{"formula": "ordered W0.5Mo0.5Se2", "sg": "Amm2, no. 38", "xc": "rev-vdW-DF2", "energy of formation [eV/atom]": -0.6}
{"formula": "CrAu3", "sg": "Pm-3m", "xc": "PET-OMat-S (machine-learned potential)", "lowest optical phonon at the zone centre (negative if imaginary) [cm⁻¹]": 72.34}
{"formula": "Hf2WNi4Ge4", "sg": "Immm", "xc": "r2SCAN", "density of states within about 0.4 eV of the Fermi level [states/eV per atom]": 0.564}
{"formula": "Co3Cu7", "sg": "C2/m, no. 12", "xc": "r2SCAN", "net moment [μB/atom]": 0.5}
{"formula": "TiW6Al", "sg": "R-3m, no. 166", "xc": "PBEsol", "lowest optical phonon at the zone centre (negative if imaginary) [cm⁻¹]": 98.55}
{"formula": "CuP2CrSe6", "sg": "C2", "xc": "vdW-DF", "net moment [μB/atom]": 0.3}
{"formula": "In3Sb2As", "sg": "I-4m2, no. 119", "xc": "MACE-MPA-0 (machine-learned potential)", "remark": "without LO-TO splitting", "top optical phonon [cm-1]": 194}
{"formula": "ZrNi2Si2", "sg": "I4/mmm", "case": "+2% biaxial strain in the (001) plane", "xc": "PBEsol", "density of states within about 0.2 eV of the Fermi level [states/eV per atom]": 0.538, "energy relative to the unstrained cell [meV/atom]": 7.572, "mean in-plane stress, positive in tension [GPa]": 4.470}
{"formula": "Mg2Sn5S5Se2", "sg": "R3m, no. 160", "case": "biaxially strained by -2.4% in the (10-10) plane", "xc": "AM05", "density of states within about 0.4 eV of the Fermi level [states/eV per atom]": 0.073}
{"formula": "Zr4PtCu", "sg": "I422, no. 97", "xc": "MACE-MPA-0 (machine-learned potential)", "elastic constant C44 [GPa]": 29.17, "Poisson's ratio (Hill average)": 0.413, "longitudinal speed of sound in a polycrystal [km/s]": 4.165, "transverse speed of sound in a polycrystal [km/s]": 1.604, "elastic Debye temperature [K]": 199.3}
{"formula": "In2MoO6", "sg": "I-42m, no. 121", "xc": "LDA", "elastic constant C33 [GPa]": 247.4, "elastic constant C44 [GPa]": 41.77, "Poisson's ratio (Hill average)": 0.368, "longitudinal speed of sound in a polycrystal [km/s]": 5.992, "transverse speed of sound in a polycrystal [km/s]": 2.739, "elastic Debye temperature [K]": 394.0}
{"formula": "Ti4CuAl5", "sg": "P4/mmm, no. 123", "xc": "LDA", "remark": "doubtful: it includes the strain energy of another functional's geometry", "energy of formation [eV/atom]": -0.4}
{"formula": "fcc nickel", "case": "+1.5% (110) biaxial strain, out-of-plane dimension fixed", "xc": "PBEsol+SOC", "density of states within about 0.2 eV of the Fermi level [states/eV per atom]": 1.726, "largest spin moment on one atom [μB]": 0.625, "largest orbital moment on one atom, in size [μB]": 0.048, "observed": "unstrained Ni (Fm-3m): ordered moment = 0.6 μB (for Ni, reduced to saturation at 0 K)"}
{"formula": "WRu3CoSi5", "sg": "P4mm, no. 99", "case": "biaxially strained by +2.4% in the (001) plane", "xc": "PET-OMat-S (machine-learned potential)", "energy relative to the unstrained cell [meV/atom]": 17.92, "mean in-plane stress, positive in tension [GPa]": 9.258}
{"formula": "Zr4PtIn2Ga", "sg": "I4mm", "xc": "PET-MAD-S 1.6 (machine-learned potential)", "volume [Å³/atom]": 20}
{"formula": "HfNb2Cu", "sg": "P4/mmm, no. 123", "xc": "r2SCAN", "remark": "without LO-TO splitting", "top optical phonon [cm-1]": 202}
{"formula": "Ir2TeSeF2", "sg": "P3m1, no. 156", "case": "ordered, space group P3m1, 25% unlike pairs", "xc": "vdW-DF3-opt2", "density of states within about 0.4 eV of the Fermi level [states/eV per atom]": 0.673}
{"formula": "Na3Mn2BiO6", "sg": "C2, no. 5", "case": "biaxially strained by +0.75% in the (001) plane", "xc": "EV93", "mean electron mass [m_e]": 1.86}
{"formula": "Sn2HfO4", "sg": "P4_2/mbc, no. 135", "xc": "B3LYP", "theoretical smallest direct gap [eV]": 3.457, "shear modulus (Hill average) [GPa]": 24.54, "Young's modulus (Hill average) [GPa]": 64.53, "elastic constant C11 [GPa]": 67.15, "elastic constant C12 [GPa]": 56.87, "elastic constant C13 [GPa]": 29.48}
{"formula": "Zr2Ru3IrSi2Ge", "sg": "Amm2, no. 38", "xc": "WC", "density of states within about 0.2 eV of the Fermi level [states/eV per atom]": 0.532}
{"formula": "bcc antimony", "case": "2 GPa", "xc": "PBEsol", "density of states within about 0.2 eV of the Fermi level [states/eV per atom]": 0.588, "mean Fermi velocity [10⁵ m/s]": 14.90}
{"formula": "Mn5PtCo6", "sg": "Cmmm, no. 65", "xc": "mBEEF", "net moment [μB/atom]": 2.3}
{"formula": "Sn7S2Se2Te3", "sg": "C2/m, no. 12", "case": "-3% uniaxial deformation along [100]", "xc": "PET-OMAD-S (machine-learned potential)", "energy relative to the unstrained cell [meV/atom]": 5.935, "uniaxial stress, positive in tension [GPa]": -2.323}
{"formula": "9R perovskite barium metasilicate", "xc": "SCAN", "theoretical band gap [eV]": 4.3}